rhombohedral hafnium tungsten carbide (Hf4WC5) [R-3m, no. 166] was studied in r²SCAN+rVV10 (remark: doubtful: it includes the strain energy of another functional's geometry), where its enthalpy of formation equals -0.9 eV per atom.
Within DFT-LDA, CsCl-type TiAu (remark: doubtful) is found to have an enthalpy of formation of -0.4 eV per atom.
As measured, NiPS3 (C2/m) has an ordered moment of 1.05 μB (monoclinic layered honeycomb, for Ni, quoted from earlier experiment). Within rev-vdW-DF2, monoclinic NiPS3 (nickel phosphorus trisulfide) [C2/m, no. 12] is found to have a maximum local spin moment of 1.037 μ_B.
Within r2SCAN meta-GGA, Sb2GaP2As [P3m1] (remark: doubtful: it relaxed to a cell whose proportions differ from the given one's by over 8%) is found to have an average volume per atom of 30 Å³/atom.
Experimentally, unstrained WSe2 (2H, P63/mmc) has a band gap of 1.2 eV (bulk, indirect). 2H-WSe2 [P63/mmc] (+2.4% biaxial strain in the (0001) plane) was studied in GFN1-xTB (tight binding), where its calculated band-gap energy equals 1.3 eV.
Within GFN1-xTB (tight binding), cubic tin germanide (SnGe) [F-43m, no. 216] ((001) in-plane biaxial strain of -3%) (remark: without LO-TO splitting) is found to have a maximum zone-center phonon frequency (no LO-TO splitting) of 240 cm-1.
In the lab, unstrained BaTiO3 (tetragonal, P4mm) shows a band gap of 3.3 eV. Within GW (G0W0@LDA), rhombohedral barium titanate (sheared by +3% between the [0001] and [11-20] axes) is found to have a calculated band-gap energy of 4.1 eV.
As measured, unstrained SiO2 (high-temperature quartz, P6222) has a = 5, c = 5.46 Å (high-temperature phase, above 573 C). As measured, unstrained SiO2 (β-quartz, P6222) has a density of 2.53 g/cm³ (high-temperature form). SiO2 [P6222] (+3% uniaxial strain along [0001]) was studied in r2SCAN meta-GGA, where its unit-cell parameter a equals 4.999 Å, its c equals 5.711 Å, its density equals 2.421 g/cm^3, its mean nearest-neighbour (NN) spacing equals 1.612 Å, its shortest Si–neighbor distance in the first coordination shell equals 1.612 Å and its longest Si–X distance (X = first-shell neighbor) equals 1.612 Å.
Within MACE-MPA-0+D3(BJ) (machine-learned potential), rhombohedral CaMgPCl [R3m, no. 160] is found to have an elastic stiffness c11 of 89.80 GPa, an elastic stiffness c12 of 42.09 GPa, an elastic stiffness c13 of 23.23 GPa, an elastic stiffness c33 of 53.18 GPa and an elastic stiffness c44 of 3.58 GPa.
Within vdW-DF-C09, orthorhombic lutetium lanthanum telluride (LuLaTe6) [Amm2, no. 38] ([100] axis strained uniaxially by +2.4%) is found to have a N(E) within ~0.2 eV of E_F of 0.265 states/eV per atom.
In the lab, unstrained HfO2 (monoclinic, P21/c) shows a smallest direct gap of 5.61 eV (powder, 300 K, diffuse reflectance). Within GGA-PBEsol, baddeleyite-type hafnium oxide ((001) in-plane biaxial strain of +4.5%) is found to have a calculated E_g (direct) of 3.886 eV.
Within GGA-PBE, tetragonal ruthenium niobium oxide (RuNbO4) [I-4m2, no. 119] is found to have a net magnetization of 0.1 Bohr magnetons per atom.
monoclinic Cr2F5 (chromium(II,III) fluoride) [C2/c, no. 15] ([010] axis strained uniaxially by -1.5%) was studied in GGA-PBE, where its longest Cr–X distance (X = first-shell neighbor) equals 1.987 Å and its mean lateral strain ε_lat equals 0.038 %.
cubic barium calcium titanium oxide (BaCaTi2O6) [Fm-3m, no. 225] ((111) in-plane biaxial strain of +1.5%) was studied in GGA-PBEsol (remark: doubtful: the result may have an error that comes from the set-up or the analysis), where its hole conductivity effective mass (directional harmonic mean) equals 1.212 m_0.
trigonal Mg3Se2Te [P-3m1, no. 164] was studied in PET-OMat-S (machine-learned potential), where its arithmetic mean of the Voigt and Reuss shear moduli equals 35.91 GPa, its VRH Young's modulus equals 88.58 GPa, its elastic stiffness c11 equals 102.6 GPa, its elastic stiffness c12 equals 30.43 GPa, its elastic stiffness c13 equals 32.39 GPa and its elastic stiffness c33 equals 102.3 GPa.
cubic Hg4Se3S [P-43m, no. 215] (keeping the Cd4Se3S lattice) was studied in PET-OMat-S (machine-learned potential), where its min. optical phonon freq. at Γ (imag. as negative) equals 18.15 cm-1.
In experiments on Zn0.6Mg0.4O (alloy, wurtzite, P63mc), the optical gap is 4.35 eV (film, 298 K, approximate, excitonic absorption edge, barrier layers, optical transmittance). Within GGA-PBE, Mg2Zn3O5 [Imm2] (+0.5% biaxial strain in the (010) plane) is found to have a calculated E_g (direct) of 1.597 eV.
In the lab, unstrained CaAl2Si2 (CaAl2Si2 type, P-3m1) shows a band gap of 0 eV (a metal, no gap). trigonal calcium aluminum silicide (CaAl2Si2) [P-3m1, no. 164] ((0001) in-plane biaxial strain of +2%) was studied in r2SCAN meta-GGA, where its calculated band-gap energy equals 0.0 eV.
cubic Cu-Co-Sn compound Cu2CoSn [Fm-3m, no. 225] (external pressure of 4 GPa) was studied in GGA-PBEsol, where its average volume per atom equals 13 Å³/atom.
Within GGA-PBE, monoclinic Ta-W compound TaW4 [C2/m, no. 12] ((001) in-plane biaxial strain of -2.4%) is found to have a N(E) within ~0.2 eV of E_F of 0.385 states/eV per atom, an energy difference ΔE with respect to the unstrained lattice of 29.50 meV/atom and an average in-plane normal stress (+ tensile, − compressive) of -11.87 GPa.
Within PET-OMat-S (machine-learned potential), cubic Ru-Ni compound RuNi [Pm-3m, no. 221] (remark: doubtful: the cell is unstable against strain in DFT) is found to have an elastic stiffness c11 of 239.5 GPa, an elastic stiffness c12 of 266.1 GPa and an elastic stiffness c44 of 178.6 GPa.
rhombohedral Ca-Ag-Pb-Bi compound Ca4Ag2PbBi [R-3m, no. 166] was studied in DFT-LDA, where its N(E) within ~0.2 eV of E_F equals 0.290 states/eV per atom.
tetragonal Zr4CP4 [I4/mmm, no. 139] was studied in GGA-PBEsol (remark: doubtful: the cell is unstable against strain in DFT), where its elastic stiffness c11 equals 110.8 GPa, its elastic stiffness c12 equals 139.7 GPa, its elastic stiffness c13 equals 69.31 GPa, its elastic stiffness c33 equals 91.97 GPa and its elastic stiffness c44 equals -4.74 GPa.
cubic thulium nickel silicide (Tm3Ni6Si2) [Im-3m, no. 229] was studied in GGA-PBE, where its enthalpy of formation equals -0.7 eV per atom.